{"compound": "Re4S5Se3", "space_group": "P3m1", "method": "PBE+D3(BJ)", "formation energy from the elements [eV per atom]": -0.29}
{"compound": "delta1-MoN", "method": "r²SCAN+rVV10", "density of electronic states g(E) within roughly 0.2 eV on either side of the Fermi level [states/eV per atom]": 0.523, "mean magnitude of the group velocity on the Fermi surface [10⁵ m/s]": 6.564}
{"compound": "Cd2Zn", "space_group": "I4/mmm, tetragonal", "method": "PET-OMAD-S (machine-learned potential)", "formation energy from the elements [eV per atom]": 0.05}
{"compound": "InGaO3", "space_group": "R3m, rhombohedral", "system": "at the lattice parameters of InAlO3", "method": "DFT (PBE)", "remark": "doubtful", "density of electronic states g(E) within roughly 0.2 eV on either side of the Fermi level [states/eV per atom]": 0.141}
{"compound": "RuAg", "space_group": "P-6m2", "method": "DFT (PBE)", "density of electronic states g(E) within roughly 0.2 eV on either side of the Fermi level [states/eV per atom]": 1.196, "spin polarisation in the vicinity of the Fermi level [%]": 6.97, "maximum local spin moment [μB]": 0.901}
{"compound": "Zn5HgSTe5", "space_group": "Cm, monoclinic", "system": "at the lattice parameters of Cd5HgSTe5", "method": "GLLB-SC", "theoretical band-gap energy [eV]": 0.58}
{"compound": "Al6PAs3Sb2", "space_group": "Pmm2, orthorhombic", "system": "+1.2% uniaxial strain parallel to [010]", "method": "MACE-MPA-0+D3(BJ) (machine-learned potential)", "volume [Å³ per atom]": 24.2}
{"compound": "cubic BAs", "space_group": "F-43m, cubic", "system": "shear strain of +2.25% between the [001] and [110] directions", "method": "DFT-LDA", "theoretical smallest direct gap [eV]": 2.969, "experimental value": "unstrained BAs (F-43m): smallest direct gap = 4.12 eV (298 K, ellipsometry)"}
{"compound": "InGa2P3", "space_group": "I-4m2, tetragonal", "system": "at the lattice parameters of InGa2As3", "method": "DFT (PBEsol)", "elastic constant C33 [GPa]": 84.02, "elastic constant C44 [GPa]": 46.87, "ν_VRH": 0.152, "longitudinal sound speed in the polycrystalline material [km s⁻¹]": 4.925, "polycrystalline shear wave velocity [km s⁻¹]": 3.156, "θD from elastic constants [K]": 355.4}
{"compound": "lead-tin yellow type I (Pb2SnO4)", "space_group": "P4_2/mbc, tetragonal", "method": "CHGNet 0.3.0 (machine-learned potential)", "volume [Å³ per atom]": 18.4}
{"compound": "ScIn3O6", "space_group": "P-3m1, trigonal", "system": "+0.8% uniaxial strain parallel to [11-20]", "method": "DFT (PBE)", "a-axis lattice constant [Å]": 3.538, "length of lattice vector c [Å]": 12.54, "D_calc [g/cm^3]": 5.895, "average nearest-neighbour interatomic distance [Å]": 2.141, "shortest O nearest-neighbour distance [Å]": 2.049, "d_max from O to its first coordination shell [Å]": 2.286}
{"compound": "BaLi2Se2", "space_group": "I4/mmm, tetragonal", "method": "WC", "elastic constant C13 [GPa]": 24.52, "elastic constant C33 [GPa]": 74.46, "elastic constant C44 [GPa]": 22.04, "ν_VRH": 0.247, "longitudinal sound speed in the polycrystalline material [km s⁻¹]": 4.108, "polycrystalline shear wave velocity [km s⁻¹]": 2.380}
{"compound": "In2SeS", "space_group": "P-3m1", "method": "DFT-LDA", "remark": "doubtful: it includes the strain energy of another functional's geometry", "formation energy from the elements [eV per atom]": -0.52}
{"compound": "IrPd2Ni5Si8", "space_group": "Pm, monoclinic", "system": "+1.5% uniaxial strain parallel to [100]", "method": "DFT (PBE)", "d_max from Ir to its first coordination shell [Å]": 2.900, "mean ε_trans [%]": -0.576}
{"compound": "Rb3Co2ZnF9", "space_group": "Cm, monoclinic", "method": "PBE+U", "net magnetic moment μ [μB/atom]": 0.40}
{"compound": "ScAuGa", "space_group": "P6_3mc, hexagonal", "system": "biaxially strained by +0.8% in the (0001) plane", "method": "DFT (PBEsol)", "theoretical band-gap energy [eV]": 0.00}
{"compound": "w-BN", "space_group": "P6_3mc, hexagonal", "system": "biaxially strained by -2.4% in the (0001) plane", "method": "PBE+D4", "remark": "without LO-TO splitting", "highest-frequency Γ mode without LO–TO splitting [cm⁻¹]": 1155, "experimental value": "unstrained BN (hexagonal, AA' stacking, P63/mmc): highest zone-centre phonon = 1367 cm⁻¹ (infrared spectroscopy)"}
{"compound": "Mg3CdZn2Se6", "space_group": "P3m1", "method": "DFT (PBE)", "remark": "without LO-TO splitting", "highest-frequency Γ mode without LO–TO splitting [cm⁻¹]": 314}
{"compound": "GeSb2Te4", "system": "two-dimensional structure", "method": "DFT (PBEsol)", "E_vac − E_CBM [eV]": 4.16}
{"compound": "Li3AlGa2S3Se3", "space_group": "Cm, monoclinic", "system": "at the lattice parameters of In3AlGa2S3Se3", "method": "hybrid DFT (HSE06)", "theoretical smallest direct gap [eV]": 2.126}
{"compound": "FePd", "space_group": "R-3m, rhombohedral", "method": "DFT (PBEsol)", "density of electronic states g(E) within roughly 0.2 eV on either side of the Fermi level [states/eV per atom]": 0.936, "mean magnitude of the group velocity on the Fermi surface [10⁵ m/s]": 3.626, "spin polarisation in the vicinity of the Fermi level [%]": -69.42, "maximum local spin moment [μB]": 2.998, "experimental value": "FePd (CuAu (L1_0) type, ordered, P4/mmm): ordered moment = 2.9 μB (for Fe, extrapolated to 0 K, neutron diffraction and magnetization)"}
{"compound": "InGaAs2", "space_group": "Cm, monoclinic", "system": "ordered Cm structure with 39% unlike-atom pairs", "method": "hybrid DFT (HSE06)", "remark": "doubtful: it includes the strain energy of another functional's geometry", "total energy minus that of the Cm configuration in which 56% of pairs are unlike [meV per atom]": 3.924}
{"compound": "CdSn2Zn3O6", "space_group": "Pmm2", "method": "PBE+D3(BJ)", "formation energy from the elements [eV per atom]": -1.10}
{"compound": "MgZnTe2", "space_group": "P3m1", "method": "PBE+D3", "me* [m_0]": 0.12}
{"compound": "CaH2O2", "system": "two-dimensional structure", "method": "PBEsol+U", "theoretical band-gap energy [eV]": 3.71}
{"compound": "Cu3In2GaO6", "space_group": "P-3m1, trigonal", "method": "PBEsol+U", "orientationally averaged effective hole mass (harmonic average) [m_0]": 2.563, "Hill shear modulus [GPa]": 34.31, "VRH Young's modulus [GPa]": 94.84, "elastic constant C11 [GPa]": 174.1, "elastic constant C12 [GPa]": 80.89}
{"compound": "CaRuO2Se", "space_group": "P4/mmm, tetragonal", "method": "DFT (PBE)", "remark": "doubtful", "spin polarisation in the vicinity of the Fermi level [%]": 17.30, "maximum local spin moment [μB]": 0.382}
{"compound": "Nb2Mo2Se7Te", "space_group": "Pm, monoclinic", "method": "PBE+D3(BJ)", "volume [Å³ per atom]": 21.0}
{"compound": "Mn2HgCd", "space_group": "Fm-3m, cubic", "method": "MACE-MPA-0 (machine-learned potential)", "formation energy from the elements [eV per atom]": 0.28}
{"compound": "wurtzite GaSb", "system": "-1.5% uniaxial strain parallel to [11-20]", "method": "DFT (r2SCAN)", "remark": "doubtful: the cell may not be fully relaxed", "volume [Å³ per atom]": 28.5}
{"compound": "BiPTe", "space_group": "P3m1, trigonal", "method": "LDA (VWN)", "density of electronic states g(E) within roughly 0.2 eV on either side of the Fermi level [states/eV per atom]": 0.061}
{"compound": "CoHfTa2O8", "space_group": "P2, monoclinic", "method": "PBE+U", "net magnetic moment μ [μB/atom]": 0.25}